DFT results

As measured, CaF2 (Fm-3m) has a band gap of 12.5 eV. At the GW (G₀W₀@PBE) level, CaF2 [Fm-3m] shows a computed E_gap of 10.68 eV.

According to r2SCAN, B2 AlIr (at 4 GPa) has a computed E_gap of 0.00 eV.

At the HSE06@PBE level, nitratine (NaNO3) (at 2.5 GPa) shows a computed E_gap of 5.27 eV.

According to PBE, rhombohedral Ni3Se2 has a computed E_gap of 0.00 eV.

Experimentally, Ga (Cmce) at ambient pressure has a band gap of 0 eV (a metal, no gap). At the PBE level, Ga [Cmce] (at 5 GPa) shows a computed E_gap of 0.00 eV.

At the HSE06@PBE level, SnF4 [I4/mmm] shows a computed E_gap of 5.36 eV.

According to r2SCAN, BiRbCs2Cl6 [Fm-3m] has a computed E_gap of 4.45 eV.

According to GW (G₀W₀@PBE), sinoite (Si2N2O) (at 6 GPa) has a computed E_gap of 7.55 eV.

Experimentally, TiO2 (anatase, I41/amd) at ambient pressure has a band gap of 3.2 eV. At the GW (G₀W₀@PBE) level, anatase TiO2 [I41/amd] (at 2.5 GPa) shows a computed E_gap of 3.58 eV.

In experiments on unstrained Cu2O (cuprite, Pn-3m), the band gap is 2.17 eV. According to MS2, cuprite Cu2O (+0.5% biaxial strain in the (001) plane) has a computed E_gap of 0.69 eV.

In experiments on RuS2 (Pa-3), the band gap is 1.4 eV. According to PBE, pyrite-type RuS2 has a computed E_gap of 0.56 eV.

At the PBE0 level, ordered In0.25Al0.75N [P3m1] shows a computed E_gap of 3.31 eV.

At the PBE0@PBE level, AlSrGeH [P3m1] shows a computed E_gap of 1.70 eV.

At the PBEsol level, CaC2-I [I4/mmm] (+1.5% uniaxial strain along [110], other dimensions held) shows a computed E_gap of 1.13 eV.

As measured, SiC (β (cubic, diamond-type), F-43m) at ambient pressure has a band gap of 2.2 eV. According to AM05, 3C-SiC (at 10 GPa) has a computed E_gap of 1.19 eV.

At the vdW-DF-C09 level, Al2NP [R3m] (-2.4% biaxial strain in the (0001) plane) shows a computed E_gap of 0.00 eV.

At the HSEsol level, NiLiH2 [P4/mmm] shows a computed E_gap of 0.00 eV.

Measurements on CsI (B2 (CsCl-type), Pm-3m) find a band gap of 6.3 eV. At the PBEsol+D3 level, B1 CsI shows a computed E_gap of 3.83 eV.

At the r2SCAN level, TiTc [Pm-3m] shows a computed E_gap of 0.00 eV.

According to r2SCAN, WMgPb2O6 [Fm-3m] (on the lattice of Ba2MgWO6) has a computed E_gap of 2.89 eV.

According to LDA, scheelite ZrGeO4 has a computed E_gap of 3.95 eV.

At the HSE06@PBE level, BeLiSb [P4/nmm] shows a computed E_gap of 1.09 eV.

At the B3LYP level, B2NP [P-4m2] (+4.5% uniaxial strain along [001], other dimensions held) shows a computed E_gap of 2.40 eV.

According to HSE06, AlBAs2 [P3m1] has a computed E_gap of 0.88 eV.